With DFT (PBE), we obtain for trigonal HfS4Sn (P3m1) ((0001) biaxial strain, ε = -1%) (remark: doubtful) a hole mass (harmonic mean over directions) of 0.402 m_e.

With DFT (PBEsol), we obtain for hexagonal GaIn2O6Sc (P-6m2) a mean electron effective mass of 0.23 m_e.

Calculations on monoclinic ordered H2Mg0.5Cd0.5O2 (C2/m) with HSE06@PBE yield a theoretical smallest direct gap of 4.633 eV.

Calculations on orthorhombic MoW2 (Cmme) ((001) biaxial strain, ε = +3.6%) with PET-MAD-S 1.6 (machine-learned potential) yield a volume of 17 Å³/atom.

Calculations on Ta3VB4 (Pm) with DFT (PBE) yield a volume of 11 Å³/atom.

Calculations on tetragonal ordered InP0.2As0.8 (I-4m2) ((001) biaxial strain, ε = +3%) with GFN1-xTB (tight binding) yield an energy relative to the unstrained cell of 7.379 meV/atom and a mean in-plane stress, positive in tension of 1.399 GPa.

Calculations on titanium dioxide-II (+1.6% uniaxial deformation along [001]) with DFT (PBE) yield a longest distance from Ti to its first shell of neighbours of 2.115 Å and a mean transverse strain of -0.518 %.

Calculations on PdCuSn8 (C222) (+1.2% uniaxial strain along [100]) with DFT (PBE) yield a longest distance from Cu to its first shell of neighbours of 2.831 Å and a mean transverse strain of -0.464 %.

Calculations on SrC2-II (C2/c) (-3% uniaxial strain along [001]) with DFT (PBE) yield an energy relative to the unstrained cell of 0.924 meV/atom and a uniaxial stress, positive in tension of -0.417 GPa.

With DFT (PBEsol), we obtain for trigonal ordered Hg0.25Cd0.75S0.75Se0.25 (P3m1) an elastic constant C13 of 42.83 GPa, an elastic constant C33 of 90.84 GPa, an elastic constant C44 of 13.67 GPa, a Poisson's ratio (Hill average) of 0.373, a longitudinal speed of sound in a polycrystal of 3.737 km/s and a transverse speed of sound in a polycrystal of 1.680 km/s.

Experimentally, AlPO4 (P3121) has a volume of 12.88 Å³/atom (298 K, diffraction). Calculations on α-quartz-type aluminium phosphate with r2SCAN meta-GGA yield a volume of 13 Å³/atom.

Calculations on tetragonal BO4Sb (I4_1/amd) with DFT-LDA yield a bulk modulus of 224 GPa.

When SrRuO3 (Pnma) is measured, the ordered moment is 1.4 μB (for Ru, neutron powder diffraction). With DFT (PBEsol), we obtain for cubic SRO (Pm-3m) a density of states within about 0.2 eV of the Fermi level of 0.532 states/eV per atom, a spin polarisation near the Fermi level of 6.81 % and a largest spin moment on one atom of 1.120 μB.

Calculations on monoclinic ordered Hf0.25Ti0.75Si (Pm) ((001) biaxial strain, ε_∥ = -4.5%, ε_⊥ = 0) with DFT (PBE) yield a density of states within about 0.2 eV of the Fermi level of 0.285 states/eV per atom, an energy relative to the unstrained cell of 78.41 meV/atom and a mean in-plane stress, positive in tension of -19.86 GPa.

Calculations on trigonal ordered Sn0.75Si0.25 (P3m1) with DFT (PBE) yield a lattice constant a of 4.469 Å, a lattice constant c of 7.393 Å, a density of 4.989 g/cm³ and a mean distance to the nearest neighbour of 2.694 Å.

With DFT-LDA, we obtain for cubic NbNiSi (F-43m) a density of states within about 0.2 eV of the Fermi level of 0.927 states/eV per atom and a mean Fermi velocity of 3.137 10⁵ m/s.

Calculations on rhombohedral PbTe2Zn (R-3m) with DFT (PBEsol) yield a lowest optical phonon at the zone centre (negative if imaginary) of 21.86 cm⁻¹.

With r2SCAN meta-GGA, we obtain for monoclinic Al2InN6Sc3 (C2) a volume of 11 Å³/atom.

With rev-vdW-DF2, we obtain for a sheet of TiGePTe2 (remark: doubtful) a work function of 4.6 eV.

Calculations on orthorhombic silver tantalate (Cmcm) with DFT (PBE) yield a formation energy of -1.9 eV/atom.

Calculations on MnPtAgGa (F-43m) with MACE-MPA-0 (machine-learned potential) yield a lowest optical phonon at the zone centre (negative if imaginary) of 85.52 cm⁻¹.

With DFT-LDA, we obtain for MoFeCo2P2 (P-62m) a net magnetic moment of 0.4 μB/atom.

With EAM (force field), we obtain for trigonal TaW2 (P-3m1) a volume of 16 Å³/atom.

With PET-MAD-S 1.6 (machine-learned potential), we obtain for monoclinic ordered K0.5Li0.5NbO3 (C2) ((001) biaxial strain, ε = +1.6%) an energy relative to the unstrained cell of 4.752 meV/atom and a mean in-plane stress, positive in tension of 3.423 GPa.

Calculations on orthorhombic Ga2S2Se (Imm2) ((100) biaxial strain, ε_∥ = +2.4%, ε_⊥ = 0) with DFT (PBE) yield a theoretical band gap of 0.4 eV.

Calculations on LiInO2 (P63/mmc) with r2SCAN meta-GGA yield a lowest optical phonon at the zone centre (negative if imaginary) of -120.5 cm⁻¹.

Calculations on AgLiO (P4/mmm) (at 2.5 GPa) with revPBE (remark: doubtful) yield a density of states within about 0.2 eV of the Fermi level of 0.085 states/eV per atom.

Calculations on cubic RhRu (Pm-3m) with DFT (PBEsol) yield a formation energy of 0.6 eV/atom.

With DFT (PBE), we obtain for monoclinic ordered SnGe0.5Si1.5N4 (Pm) (+2.4% uniaxial deformation along [001]) a theoretical smallest direct gap of 1.683 eV.

Calculations on trigonal N2VZr (P-3m1) with DFT (PBEsol) yield a volume of 10 Å³/atom.

Calculations on Ge2CdZnO4 (Cm) with DFT (PBE) yield a mean electron effective mass of 0.97 m_e.

Calculations on trigonal ordered Mg0.5Zn0.5O (P3m1) with DFT (PBE) yield a density of 4.118 g/cm³, a mean distance to the nearest neighbour of 1.996 Å, a lattice constant a of 3.300 Å, a lattice constant c of 5.204 Å and a shortest distance from Zn to another atom of 2.005 Å.